Calculated properties

1. In2Sb2S3Te3 in P2/m: r2SCAN+D3(BJ) (remark: doubtful) mean density of states in a window of roughly ±0.2 eV centred on E_F 0.236 states/eV per atom
2. Ag2Al5 in C2/m: GGA-PBEsol mean density of states in a window of roughly ±0.2 eV centred on E_F 0.375 states/eV per atom, shear modulus (VRH average) 28.11 GPa, Hill Young's modulus E_H 76.74 GPa, VRH Poisson's ratio 0.365, longitudinal wave velocity of the polycrystalline aggregate 5.077 km/s, transverse acoustic velocity v_T in polycrystalline form 2.342 km/s
3. Mg3La3NiPd2 in P-62m, (10-10) in-plane biaxial strain of -1%: r²SCAN mean density of states in a window of roughly ±0.2 eV centred on E_F 0.727 states/eV per atom, total energy per atom referenced to zero strain 1.150 meV/atom, mean in-plane normal stress in the tension-positive convention -0.792 GPa
4. ZnGa3 in P4/mmm: AM05 mean density of states in a window of roughly ±0.2 eV centred on E_F 0.396 states/eV per atom, mean Fermi velocity ⟨v_F⟩ 11.88 10⁵ m/s
5. BaCu2Ge in P63/mmc: r²SCAN mean density of states in a window of roughly ±0.2 eV centred on E_F 0.379 states/eV per atom
6. ZrMo2SiC4 in P3m1, (11-20) in-plane biaxial strain of +1%: TM mean density of states in a window of roughly ±0.2 eV centred on E_F 0.339 states/eV per atom
7. TiBi in P63/mmc, starting from the NiAs-type structure: OFR2 mean density of states in a window of roughly ±0.2 eV centred on E_F 0.925 states/eV per atom, mean Fermi velocity ⟨v_F⟩ 2.253 10⁵ m/s, total energy with respect to the CsCl structure type -221.7 meV/atom
8. CaCdGa3 in I-4m2: r2SCAN+SOC mean density of states in a window of roughly ±0.2 eV centred on E_F 0.204 states/eV per atom
9. Ge3Si2C in Cm: optB86b-vdW mean density of states in a window of roughly ±0.2 eV centred on E_F 0.080 states/eV per atom
10. FeMn3Ni3 in R3m, -1.6% uniaxial strain along [0001]: DFT-LDA mean density of states in a window of roughly ±0.2 eV centred on E_F 1.482 states/eV per atom
11. Ni2Se in Cmcm, +1% [001] uniaxial strain: rVV10 mean density of states in a window of roughly ±0.2 eV centred on E_F 1.217 states/eV per atom, total energy per atom referenced to zero strain 0.431 meV/atom, applied uniaxial stress (σ > 0 for tension) 0.847 GPa
12. Ni2Nb2Si3Ge in P4mm: HSE mean density of states in a window of roughly ±0.2 eV centred on E_F 0.393 states/eV per atom
13. IrAl2 in Fm-3m, +1% [111] uniaxial strain: r²SCAN mean density of states in a window of roughly ±0.2 eV centred on E_F 0.398 states/eV per atom, mean Fermi velocity ⟨v_F⟩ 8.914 10⁵ m/s, total energy per atom referenced to zero strain 0.705 meV/atom, applied uniaxial stress (σ > 0 for tension) 1.378 GPa
14. ScCr4C4 in I4/m, ε = +1% along [110], all other strain components zero: r²SCAN mean density of states in a window of roughly ±0.2 eV centred on E_F 0.739 states/eV per atom, total energy per atom referenced to zero strain 0.957 meV/atom, applied uniaxial stress (σ > 0 for tension) 3.224 GPa
15. BaNiPb2 in Cmcm: r²SCAN mean density of states in a window of roughly ±0.2 eV centred on E_F 0.648 states/eV per atom
16. Ge5Si4C in Imm2, +1% biaxial strain in the (001) plane: r²SCAN mean density of states in a window of roughly ±0.2 eV centred on E_F 0.055 states/eV per atom, total energy per atom referenced to zero strain 2.053 meV/atom, mean in-plane normal stress in the tension-positive convention 1.761 GPa
17. Mn2SiGe in P21, (001) in-plane biaxial strain of -0.8%: HSE mean density of states in a window of roughly ±0.2 eV centred on E_F 0.296 states/eV per atom, degree of spin polarisation around E_F -12.89 %, largest on-site spin moment 2.742 Bohr magnetons
18. BaCrF6 in Fm-3m, using the SrCrF6 cell parameters: DFT-LDA mean density of states in a window of roughly ±0.2 eV centred on E_F 0.958 states/eV per atom, degree of spin polarisation around E_F 100 %, largest on-site spin moment 1.821 Bohr magnetons
19. Ni in Fm-3m, (110) in-plane biaxial strain of +1.5%: OFR2 mean density of states in a window of roughly ±0.2 eV centred on E_F 1.502 states/eV per atom, mean Fermi velocity ⟨v_F⟩ 2.992 10⁵ m/s, degree of spin polarisation around E_F -78.24 %, largest on-site spin moment 0.684 Bohr magnetons, total energy per atom referenced to zero strain 5.950 meV/atom, mean in-plane normal stress in the tension-positive convention 6.278 GPa; vs experiment: unstrained Ni (Fm-3m): ordered moment 0.6 μB (for Ni, reduced to saturation at 0 K)
20. Zr2TiAg3 in P4/mmm, on the lattice of Zr2TiZn3: HSE12s mean density of states in a window of roughly ±0.2 eV centred on E_F 0.429 states/eV per atom, degree of spin polarisation around E_F -14.37 %, largest on-site spin moment 1.186 Bohr magnetons
21. FeCu3Ni3 in I4mm: HSE (remark: doubtful: it relaxed to a cell whose proportions differ from the given one's by over 8%) mean density of states in a window of roughly ±0.2 eV centred on E_F 0.366 states/eV per atom, degree of spin polarisation around E_F -37.80 %, largest on-site spin moment 3.307 Bohr magnetons
22. NiGe in P213, -2% uniaxial strain along [111]: OFR2 (remark: doubtful: the average over energy may be far from the value at the Fermi level itself, and can even change the other way) mean density of states in a window of roughly ±0.2 eV centred on E_F 0.412 states/eV per atom
23. WRuCu in I4mm: r²SCAN mean density of states in a window of roughly ±0.2 eV centred on E_F 0.905 states/eV per atom, mean Fermi velocity ⟨v_F⟩ 2.209 10⁵ m/s
24. SrNiGa6 in P4/mmm: GGA-PBEsol mean density of states in a window of roughly ±0.2 eV centred on E_F 0.281 states/eV per atom, shear modulus (VRH average) 38.10 GPa, Hill Young's modulus E_H 97.77 GPa, c11 131.5 GPa, c12 33.40 GPa, c13 53.48 GPa
25. ScRh4In3 in Pmmm, -3% [010] uniaxial strain: r²SCAN mean density of states in a window of roughly ±0.2 eV centred on E_F 0.261 states/eV per atom, total energy per atom referenced to zero strain 7.048 meV/atom, applied uniaxial stress (σ > 0 for tension) -4.259 GPa
26. SnTaMoS6 in P3m1, at p = 3 GPa: DFT-LDA mean density of states in a window of roughly ±0.2 eV centred on E_F 0.331 states/eV per atom
27. AuPd3 in Cmmm, at p = 3 GPa: OFR2 mean density of states in a window of roughly ±0.2 eV centred on E_F 1.442 states/eV per atom, mean Fermi velocity ⟨v_F⟩ 2.790 10⁵ m/s
28. Mg5Pd3 in Cmmm: DFT-LDA mean density of states in a window of roughly ±0.2 eV centred on E_F 0.365 states/eV per atom
29. GeNS3 in R-3: r2SCAN+rVV10 (remark: doubtful) mean density of states in a window of roughly ±0.2 eV centred on E_F 0.213 states/eV per atom
30. rock-salt TaC, (001) in-plane biaxial strain of -0.8%: r²SCAN mean density of states in a window of roughly ±0.2 eV centred on E_F 0.292 states/eV per atom, mean Fermi velocity ⟨v_F⟩ 10.26 10⁵ m/s, total energy per atom referenced to zero strain 4.041 meV/atom, mean in-plane normal stress in the tension-positive convention -7.317 GPa
31. InAu2SnBi in C2/m: HSE mean density of states in a window of roughly ±0.2 eV centred on E_F 0.326 states/eV per atom
32. Zr5Rh4Co in P4/mmm: vdW-DF mean density of states in a window of roughly ±0.2 eV centred on E_F 1.054 states/eV per atom